In the lab, MgAl2S4 (Pnma) shows a band gap of 4.14 eV (single crystal, 300 K, optical energy gap). At the DFT-HSE06 level, MgAl2S4 (P-42m) shows a calculated band gap of 4.06 eV. According to BEEF-vdW, Sc2Zr2FeRuCo2 (I4mm) has a calculated band gap of 0.00 eV. According to DFT-HSE06, BrClF₂Sr₂ (No. 99) has a calculated band gap of 6.90 eV. At the DFT-PBEsol level, Pb₄S₅Zn (No. 166) shows a calculated band gap of 0.00 eV. At the rVV10 level, TiSn3S8 (P2/m) shows a calculated band gap of 0.00 eV. In experiments on unstrained SiP (Cmc21), the band gap is 1.71 eV. At the HSE06+D3(BJ) level, SiP (P-3m1) (+2% biaxial strain in the (0001) plane) shows a calculated band gap of 0.87 eV. According to TPSS, PtSnTa₆ (No. 200) has a calculated band gap of 0.00 eV. According to AM05, PbF4 (I41/amd) has a calculated band gap of 1.72 eV. At the DD-r²SCANH level, CdO₆TeTi (No. 149) shows a calculated band gap of 4.62 eV. At the HISS level, Ge₂HfN₂Zr₃ (No. 156) shows a calculated band gap of 0.00 eV. According to DFT-HSE06, Nb₃Ta₂Ti (No. 166) has a calculated band gap of 0.00 eV. At the DFT-HSE06 level, CdO₆TeZn₂ (No. 146) shows a calculated band gap of 2.87 eV. According to optB88-vdW, HfSe₂Te₂Zr (No. 187) has a calculated band gap of 0.00 eV. According to HSEsol, Cu2ZnSnSeTe3 (Cm) (+2% biaxial strain in the (001) plane) (remark: doubtful) has a calculated band gap of 0.49 eV. Experimentally, CdAs2 (I4122) has a band gap of 1.0 eV (298 K). At the rSCAN level, CdAs2 (I4122) shows a calculated band gap of 0.60 eV. At the DFT (LDA) level, ordered Mg₀.₇₅Zn₀.₂₅O (No. 187) (at a pressure of 6 GPa) shows a calculated band gap of 2.65 eV. According to DFT-PBEsol, BaCuZnIn (R3m) has a calculated band gap of 0.00 eV. At the DFT-HSE06 level, La₂OTe₂ (No. 72) shows a calculated band gap of 0.88 eV. In experiments on AlN (P63mc), the band gap is 6.28 eV. At the TASK level, AlN (P42/mnm) shows a calculated band gap of 5.53 eV. At the rev-vdW-DF2 level, N₄RuTiV₂ (No. 164) shows a calculated band gap of 0.00 eV. At the r²SCAN+D3(BJ) level, SrLaNO (R3m) shows a calculated band gap of 1.92 eV. According to DD-PBE0, Al₂BInN₄ (No. 111) (+2.4% strain applied along the [001] axis) has a calculated band gap of 3.44 eV. At the r²SCANh level, ordered Cd₀.₂₅Hg₀.₇₅Te (No. 121) (at a pressure of 3 GPa) shows a calculated band gap of 0.50 eV. At the r²SCAN+SOC level, Ba₃P₂Sb₂SrZn₂ (No. 6) (keeping the Ba₃SrZn₂As₂Sb₂ lattice) shows a calculated band gap of 0.75 eV. At the PBEsol+SOC level, Au₄RhRu₃ (No. 21) shows a calculated band gap of 0.00 eV. According to DFT-HSE06, CGaTi₃ (No. 63) (-0.8% strain applied along the [001] axis) has a calculated band gap of 0.00 eV. At the DFT (LDA) level, Nb2GaP (R-3m) shows a calculated band gap of 0.00 eV. According to DFT-HSE06, AlGaN₃Y (No. 186) (keeping the ScGaAlN₃ lattice) has a calculated band gap of 3.41 eV. At the DFT-HSE06 level, barium aluminum tantalate (Ba₂AlTaO₆) (No. 225) shows a calculated band gap of 5.11 eV. According to SCAN, FHgK (No. 129) has a calculated band gap of 1.73 eV. At the r²SCAN-L level, GaGeMn (No. 129) shows a calculated band gap of 0.00 eV. At the BEEF-vdW level, ordered Sc₀.₆Al₀.₄N (No. 166) shows a calculated band gap of 0.59 eV.